DFT results

Sr4SbNBr2 [P21/m] by DFT-HSE06 -> calculated smallest direct gap 1.044 eV
vacancy-ordered double perovskite Rb2SeBr6 [Fm-3m] by DFT-HSE06 -> calculated smallest direct gap 2.911 eV, hole mass (harmonic mean over directions) 1.845 m_e
Fe4Si3Ge3 [C222, orthorhombic], +1.5% uniaxial strain along [001], other dimensions held by DFT-HSE06 -> calculated smallest direct gap 0.777 eV
GaAl2B2Sb5 [R3m, rhombohedral], at 2 GPa by DFT-HSE06 -> calculated smallest direct gap 0.228 eV
PbZnSSe [R-3m, rhombohedral] by DFT-r2SCAN (remark: doubtful: the gap is so narrow that the bands may be crossed or inverted) -> calculated smallest direct gap 1.004 eV
ZrRuFeSn [F-43m, cubic], on the lattice of ZrRuFeGe by DFT-HSE06 -> calculated smallest direct gap 1.317 eV, largest spin moment on one atom 0.000 μB
KScSSe [R3m, rhombohedral] by DD-PBE0 -> calculated smallest direct gap 3.310 eV
Cd3Zn2SSe4 [R3m, rhombohedral] by SCAN0 -> calculated smallest direct gap 2.500 eV
NaF2H [R-3m] by DFT-PBEsol -> calculated smallest direct gap 7.078 eV
Bi4P2Se3 [P-3m1, trigonal], on the lattice of Bi4As2Se3 by r²SCAN+D3(BJ) -> calculated smallest direct gap 0.591 eV
CdZnSSe [P63mc, hexagonal], -1% biaxial strain in the (10-10) plane by DFT-HSE06 -> calculated smallest direct gap 2.264 eV, energy relative to the unstrained cell 1.787 meV/atom, mean in-plane stress, positive in tension -0.982 GPa; vs expt.: Cd0.5Zn0.5S0.5Se0.5 (wurtzite, P63mc): band gap 2.45 eV (film, 300 K, optical transmission)
In3Ga4SbAs6 [Cm], -1% biaxial strain in the (001) plane by DFT-HSE06 -> calculated smallest direct gap 0.349 eV
Sn3HgS4 [P-43m] by DFT-HSE06 (remark: doubtful: the gap is so narrow that the bands may be crossed or inverted) -> calculated smallest direct gap 1.218 eV
C4H6N4O3Se2 [P-1, triclinic], at 1 GPa by HSE06+D3 -> calculated smallest direct gap 4.219 eV
Rb4NaLiB2P4 [Cm, monoclinic], on the lattice of K4NaLiB2P4 by DFT-HSE06 -> calculated smallest direct gap 2.712 eV, median energy of the optical transitions 5.343 eV
Ag2GeS2Te [Imm2, orthorhombic], +4.5% shear strain between [001] and [100] by DFT-PBEsol (remark: doubtful: the gap is so narrow that the bands may be crossed or inverted) -> calculated smallest direct gap 0.103 eV
NaNbWO6 [P-421m] by GW (G0W0 from r²SCAN) -> calculated smallest direct gap 3.941 eV, median energy of the optical transitions 7.588 eV
CO2 [Cc] by PBE0 -> calculated smallest direct gap 10.44 eV
GeBr3 [R-3], on the lattice of SiBr3 by DFT (LDA) -> calculated smallest direct gap 2.628 eV
Na2SeCl2Br4 [I4/m, tetragonal] by TM -> calculated smallest direct gap 2.447 eV
ZnAt2 [I-42d, tetragonal] by HISS -> calculated smallest direct gap 3.125 eV, hole mass (harmonic mean over directions) 0.543 m_e, shear modulus (Hill average) 5.44 GPa, Young's modulus (Hill average) 13.06 GPa, elastic constant C11 12.47 GPa, elastic constant C12 0.51 GPa
Na5CuO2Te [P4/mmm, tetragonal], +3.6% shear strain between [100] and [001] by DD-r²SCANH -> calculated smallest direct gap 3.830 eV
Ca9Te2SeC9 [P-62m, hexagonal] by rSCAN -> calculated smallest direct gap 1.573 eV
CaC4O4 (calcium squarate) [I41/amd, tetragonal], +1.6% uniaxial strain along [100], other dimensions held by LAK -> calculated smallest direct gap 4.486 eV